formula & space group & system & functional & remark & mean atomic volume [Å³/atom] & observed \\
\hline
Ni$_5$Al$_4$Ge & P4/mmm & - & r²SCAN & - & 11.9 & - \\
Rh4BiP3S4 & R3 & P1 order with 50% unlike pairs & r²SCAN & - & 16.4 & - \\
GaAl$_3$BP$_5$ & R3m & biaxial ε$_∥$ = +0.5%, (10-10) plane & PET-MAD-S 1.6 (machine-learned potential) & - & 18.9 & - \\
Sr$_3$V$_2$O$_8$ & R-3m & biaxial ε$_∥$ = +1.5%, (0001) plane & r²SCAN & - & 14.4 & unstrained Sr3V2O8 (R-3m): volume 14.10 Å³/atom (diffraction) \\
Si-V & - & starting from the Cmcm structure & HSE & - & 14.7 & Si (Fd-3m): volume 20.02 Å³/atom (298 K, diffraction) \\
Nb3Mo5 & P4/mmm & - & PET-OMAD-S (machine-learned potential) & - & 16.1 & - \\
U$_4$ReOsAl$_6$ & P-3m1 & under uniaxial strain of +1.5% in the [0001] direction & r²SCAN & doubtful & 18.9 & - \\
C$_2$H$_6$Cd & P2$_1$/c & pressurized to 2 GPa & HSE06+D3(BJ) & - & 8.9 & C2H6Cd (P21/c) at ambient pressure: volume 11.16 Å³/atom (150 K, diffraction) \\
TiPdGe & P-6m2 & - & OFR2 & - & 15.1 & TiPdGe (P-62m): volume 15.52 Å³/atom (293 K, diffraction) \\
SnGeSi4C4 & Cm & at 6 GPa & PET-OMAD-S (machine-learned potential) & - & 12.6 & - \\
TaNb$_2$Co$_2$Al$_7$ & Cm & under uniaxial strain of -1.5% in the [010] direction & r²SCAN & - & 14.7 & - \\
Cr3Si-type Nb$_3$Al & - & pressurized to 3 GPa & GGA-PBEsol & - & 16.7 & - \\
rock salt YN & Fm-3m & under uniaxial strain of +1.5% in the [001] direction & MS2 & - & 14.7 & unstrained YN (Fm-3m): volume 14.50 Å³/atom (diffraction) \\
Nb$_3$MoAl$_2$B$_2$ & P3m1 & - & DFT-LDA & - & 14.3 & - \\
NaSrSnBiO6 & F-43m & - & MACE-MPA-0 (machine-learned potential) & - & 14.3 & - \\
BiSe$_2$ & C2/m & biaxial ε$_∥$ = +0.75%, (001) plane & GFN1-xTB (tight binding) & - & 23.8 & - \\
MgLa$_2$NiIn & P4/mmm & - & PBEsol+SOC & - & 27.1 & - \\
BaHfSb$_2$O$_8$ & C2/m & biaxial ε$_∥$ = -0.75%, (001) plane & MACE-MPA-0+D3(BJ) (machine-learned potential) & - & 17.1 & - \\
BaGa$_2$B$_2$O$_7$ & Cmcm & biaxial ε$_∥$ = -3%, (001) plane & GGA-PBEsol & - & 11.8 & unstrained BaGa2B2O7 (Cmcm): volume 12.36 Å³/atom (diffraction) \\
Mo$_2$AlN & P6$_3$/mmc & - & r²SCAN & - & 12.7 & - \\
RuNi$_3$Si$_2$ & P-6m2 & - & r²SCAN & - & 11.5 & - \\
TiNb2Si3Ge3 & C2 & - & r²SCAN & - & 15.2 & - \\
CdPb3S3Se & R3m & - & SevenNet-l3i5 (machine-learned potential) & - & 26.1 & - \\
CGe$_8$Si$_3$ & P3m1 & - & GFN1-xTB (tight binding) & - & 21.5 & - \\